PBEsol run on Al1 Li2 Ni1 O4 (space group C2/m), -1.5% biaxial strain in the (001) plane finished: computed E_gap = 0.00 eV
PBEsol run on α-Sn finished: volume per atom = 34.8 Å3/atom [experiment: volume 34.19 Å³/atom (diffraction)]
PBEsol run on Al1 Ga1 O3 (space group R3) (remark: doubtful: it includes the strain energy of another functional's geometry) finished: formation energy from the elements = -2.47 eV atom⁻¹
CHGNet 0.3.0+D3(BJ) (machine-learned potential) run on ordered ZnS0.5Se0.5 (space group P-4m2), +0.5% biaxial strain in the (001) plane (remark: without LO-TO splitting) finished: highest optical phonon frequency at Γ = 257 1/cm
CHGNet 0.3.0 (machine-learned potential) run on Hf2Ag (space group I4/mmm), +3% biaxial strain in the (001) plane (remark: doubtful: it relaxed to a cell whose proportions differ from the given one's by over 8%) finished: ΔE vs. the undeformed cell = 5.699 meV per atom, avg. in-plane stress (+ = tension) = 0.988 GPa
PBEsol run on WVS4, sheet, +0.8% biaxial strain in its plane finished: density of states N(E) averaged over approximately E_F ± 0.2 eV = 0.479 states/eV per atom, ΔE vs. the undeformed cell = 1.881 meV per atom, average in-plane stress (tensile positive) = 1.261 N/m
r²SCAN run on In4 S2 Se1 Te1, 2D form (remark: doubtful) finished: electron affinity χ = 4.48 eV
r²SCAN run on rock-salt InAs finished: elastic tensor component C44 = 22.43 GPa, Poisson's ratio (Hill) = 0.304, polycrystalline P-wave velocity = 4.101 km/s, shear sound speed (polycrystalline) = 2.174 km/s, Θ_D (elastic) = 254.4 K [experiment: InAs (F-43m): Poisson's ratio 0.282 (isotropic average of measured elastic constants), longitudinal speed of sound 4.2 km/s, transverse speed of sound 2.35 km/s, Debye temperature 249 K (bulk value)]
PBE run on WPdSi (space group Pnma) finished: formation energy from the elements = -0.20 eV atom⁻¹
PET-OMAD-S (machine-learned potential) run on S3 W1 (space group P4/nmm) (remark: doubtful: it relaxed to a cell whose proportions differ from the given one's by over 8%) finished: elastic tensor component C44 = 0.97 GPa, Poisson's ratio (Hill) = 0.279
LDA run on Mo2 S1 Se2 Te1 (space group Cm), +1.2% uniaxial strain along [001] finished: computed lowest direct band-gap energy E_dir = 0.681 eV
SevenNet-l3i5+D3(BJ) (machine-learned potential) run on TiSn2S3Se3 (space group P3m1), -2.4% uniaxial strain along [1-100] finished: volume per atom = 22.4 Å3/atom
SevenNet-0 (machine-learned potential) run on C3 Ge1 Pb4 (space group P3m1) (remark: doubtful: it includes the strain energy of another functional's geometry) finished: formation energy from the elements = 1.31 eV atom⁻¹
LDA run on Mo6 Ni1 Ru1 (space group Pm-3), -1.5% uniaxial strain along [001] finished: density of states N(E) averaged over approximately E_F ± 0.2 eV = 1.277 states/eV per atom
PBE run on Al1 In1 P1 Sb1 (space group R3m), +4.5% biaxial strain in the (0001) plane finished: relative change in the (0001) interplanar spacing = -2.249 %
PBE run on ordered Mg0.5Zn0.5F2 (space group I4_1/amd) finished: m_e* = 0.46 m_e
PET-OMat-S (machine-learned potential) run on D022 NbAl3 (remark: without LO-TO splitting) finished: highest optical phonon frequency at Γ = 350 1/cm
revPBE run on C1 Ge5 Si4 Zr2 (space group P3m1) finished: density of states N(E) averaged over approximately E_F ± 0.4 eV = 0.602 states/eV per atom
PBEsol0 run on Ga2 In1 O6 Y1 (space group R3) finished: computed lowest direct band-gap energy E_dir = 4.991 eV
HSE06@PBE run on SnSe2 (space group Ibam), +1.5% uniaxial strain along [100] finished: computed E_gap = 2.17 eV [experiment: unstrained SnSe2 (CdI2 type (C6), P-3m1): band gap 1.0 eV (indirect)]
GLLB-SC run on In4 S1 Se2 Te1, 2D form finished: hole effective mass (harmonic mean over directions) = 0.281 m_e
Stillinger-Weber (force field) run on Hg2SSe (space group P-4m2) finished: volume per atom = 26.6 Å3/atom
MACE-MPA-0 (machine-learned potential) run on Ba1 O6 Sr1 Zr2 (space group Amm2), started as Amm2 (remark: without LO-TO splitting) finished: highest optical phonon frequency at Γ = 748 1/cm
LDA run on L12 Pt3Zn finished: Poisson's ratio (Hill) = 0.354, polycrystalline P-wave velocity = 4.473 km/s, shear sound speed (polycrystalline) = 2.126 km/s, Θ_D (elastic) = 293.1 K
PBEsol run on O5 Ti1 W1 (space group Pmn2_1), on the lattice of HfWO5 finished: computed E_gap = 0.87 eV
PBE run on Cd6 Se1 Te5 (space group P31m), +0.8% biaxial strain in the (0001) plane finished: cell parameter a = 8.075 angstrom, c = 7.540 angstrom, mass density = 5.427 g/cm³, nearest-neighbor distance averaged over all atoms = 2.802 angstrom, d_min(Se–first shell) = 2.708 angstrom, d_max from Se to its first coordination shell = 2.722 angstrom
PET-MAD-S 1.6 (machine-learned potential) run on Y2ScInN4 (space group R3m) finished: frequency of the lowest Γ-point optical mode (negative values denote imaginary frequencies) = 94.91 1/cm
r²SCAN run on Cd4 S1 Se1 Te2 (space group Pm) finished: m_e* = 0.10 m_e
rigid-ion Morse (force field) run on Ti3GeO8 (space group P2) finished: volume per atom = 10.1 Å3/atom
LDA run on F2 Ge1 (space group Fm-3m) (remark: doubtful: it includes the strain energy of another functional's geometry) finished: formation energy from the elements = -2.08 eV atom⁻¹ [experiment: F2 Ge1 (P212121): formation enthalpy -157.35 kcal/mol (298 K)]
PBEsol run on Cd3ZnSe4 (space group P3m1), +3% uniaxial strain along [11-20] finished: volume per atom = 26.8 Å3/atom
r2SCAN+rVV10 run on Hg1 Pb1 S2 (space group R3m) finished: computed lowest direct band-gap energy E_dir = 1.298 eV